Within PET-OMat-S (machine-learned potential), Ag2CuHgAs2S6 [P1] (remark: without LO-TO splitting) is found to have a highest optical phonon frequency at Γ of 340 1/cm.
Within rVV10, H2NiO2 [C2/m] is found to have a density of 3.891 g/cc, a mean nearest-neighbour distance of 1.200 Å, a unit-cell parameter a of 5.548 Å, a lattice parameter b of 3.177 Å, a unit-cell edge length c of 4.489 Å and an angle between the a and c axes of the conventional cell of 90.01 °. Experimentally, H2NiO2 (β, P-3m1) has a density of 3850 kg/m³.
An isolated sheet of MoS2 (constrained to the MoSe2 lattice) was studied in DFT-LDA, where its electron affinity χ equals 4.8 eV.
W2MoCrN4 [Cm] (-1.5% (100) biaxial strain) was studied in DFT (PBE) (remark: doubtful), where its longest Cr–neighbour distance in the first coordination sphere equals 2.147 Å and its out-of-plane strain ε⊥ for the (100) orientation equals 0.886 %.
Within DFT (PBE), SrNi2Ge2 [I4/mmm] (+3% uniaxial strain along [001]) is found to have a mean transverse normal strain of -0.822 %.
Within r2SCAN meta-GGA, GaAlP2 [Cm] (+1.2% uniaxial strain along [010]) is found to have a longest Al–neighbour distance in the first coordination sphere of 2.376 Å and a mean transverse normal strain of -0.280 %.
Within MACE-MPA-0 (machine-learned potential), NbTi2O6 [C222] is found to have a wavenumber of the lowest-lying optical phonon at the Brillouin zone centre (negative if imaginary) of 22.63 1/cm.
Within DFT (PBE), CsCl-type CoFe is found to have a density of states within about 0.2 eV of the Fermi energy of 0.719 states/eV per atom, an average Fermi velocity of 3.431 10⁵ m/s, a spin polarization near the Fermi level of -61.62 %, a shear modulus (VRH average) of 92.27 GPa, a Young's modulus (Voigt–Reuss–Hill average) of 238.5 GPa and a C11 of 265.1 GPa.
Within PET-OMAD-S+D3(BJ) (machine-learned potential), In2GaAl2N5 [R3m] (+1.2% (0001) biaxial strain) is found to have a volume of 13 Å³ per atom.
MgPbO2 [P4mm] was studied in HSE06@PBE, where its calculated band gap equals 2.7 eV.
Within DFT (PBE), HfO2 [C2/m] (-1.6% (100) biaxial strain) is found to have a volume of 14 Å³ per atom. When unstrained HfO2 (P21/c) is measured, the volume is 11.53 Å³/atom (diffraction).
CaIn2 [P63/mmc] (+1.5% (10-10) biaxial strain, out-of-plane dimension fixed) was studied in DFT (PBEsol), where its mean nearest-neighbour distance equals 3.024 Å, its d_min(Ca–first shell) equals 3.231 Å and its longest Ca–neighbour distance in the first coordination sphere equals 3.876 Å.
alpha-GeTe [R3m] (+1.5% biaxial strain in the (0001) plane, other dimensions held) was studied in DFT (PBE), where its direction-averaged hole mass mh (harmonic mean) equals 0.164 mₑ. In experiments on GeTe (R3m), the hole mass is 0.3 m_e (2e+20 carriers per cm³, density-of-states).
Within DFT (PBEsol), CoNi3Ge2Si2 [Pm] (+2.25% (001) biaxial strain) is found to have a density of states within about 0.2 eV of the Fermi energy of 0.305 states/eV per atom, a strain energy of 10.56 meV atom⁻¹ and an average in-plane stress (tensile positive) of 5.797 GPa.
Ca4HfN4 [P-1] (+2% (100) biaxial strain) was studied in PBE0@PBE, where its calculated minimum direct band gap equals 2.995 eV.
Within PET-OMat-S (machine-learned potential), NbTi2MoN4 [P4/mmm] (at 4 GPa) is found to have a volume of 10 Å³ per atom.